Calculated properties

r2SCAN+D3(BJ) run on La₂Ga₂O₂Se₃S [Pmc2₁] finished: E_form = -2.10 eV per atom
DFT-PBEsol run on silver gallium oxide [I-42d], -1.2% uniaxial strain along [110] finished: average volume per atom = 13.4 A^3/atom [measured: unstrained AgGaO2 (Pna21): volume 13.59 Å³/atom (293 K, diffraction)]